At the AM05 level, post-perovskite calcium iridate shows an elastic constant C33 of 353 GPa, an elastic constant C44 of 60.9 GPa and an elastic constant C66 of 57.9 GPa. At the optB86b-vdW level, calcite-type vanadium borate shows a spin moment of V of 1.58 μB. According to BLYP, SrHI3O9 in P21/c (remark: it relaxed far from the starting structure) has a formation energy of -0.78 eV/atom. According to r²SCAN0, Mo in Im-3m has a magnetic moment of 0.00 μB/atom. According to OFR2, skutterudite cobalt triarsenide in Im-3, no. 204 has an elastic constant C33 of 276 GPa, an elastic constant C44 of 87.0 GPa and an elastic constant C66 of 87.0 GPa. At the LDA level, Rb3Ti3O(PO4)3(P2O7) in Pca21 shows a lattice constant a of 18.077 Å, a lattice constant b of 6.258 Å and a lattice constant c of 14.658 Å. Experimentally, Rb3Ti3O(PO4)3(P2O7) (Pca21) has a = 18.297, b = 6.304, c = 14.794 Å (orthorhombic, single crystal, 296.15 K, single-crystal XRD, on the paper's own axes). At the revPBE+D3 level, orthorhombic yttrium tritelluride in Cmcm, no. 63 shows a lattice constant a of 4.211 Å, a lattice constant b of 24.773 Å and a lattice constant c of 4.324 Å. According to r²SCAN+D4, triclinic Ta2Tl4S11 in P-1, no. 2 has a volume of 26.2 Å³/atom. As measured, it has a volume of 25.74 Å³/atom (diffraction). At the BLYP level, Sc5Si3 in P63/mcm shows a lattice constant a of 7.955 Å and a lattice constant c of 5.939 Å. In experiments on it, a = 7.861, c = 5.812 Å (cell quoted from ICSD entry 23932). According to PBE, gamma-titanium aluminide in P4/mmm, no. 123 has a magnetic moment of 0.00 μB/atom. At the RPBE level, cubic strontium nitrate in Pa-3, no. 205 shows a bulk modulus of 17 GPa. Measurements on Sr(NO3)2 (Pa-3) find a bulk modulus of 33.66 GPa (293 K, from ultrasonic elastic constants). At the r²SCAN with spin-orbit coupling level, tetragonal thorium oxysulfide in P4/nmm, no. 129 (single point on the r2SCAN geometry) shows a calculated band gap of 1.41 eV. When it is measured, the band gap is 2.22 eV (single crystal, single-crystal optical absorption). According to r²SCANh, arcanite (potassium sulfate) has a formation energy of -2.06 eV/atom. In the lab, K2SO4 (Pnma) shows a formation enthalpy of -1434 kJ/mol (298 K). According to r2SCAN, berndtite (tin disulfide) in P-3m1, no. 164 has a volume of 24.4 Å³/atom. At the revPBE level, Cr3Si-type triniobium aluminide shows a spin moment of Nb of 0.00 μB. According to HSE06, hexagonal bismuth tellurochloride in P63mc, no. 186 (geometry: r2SCAN-rVV10) has a calculated band gap of 1.81 eV. Measurements on it find a band gap of 0.7 eV (polar hexagonal layered, optical spectroscopy).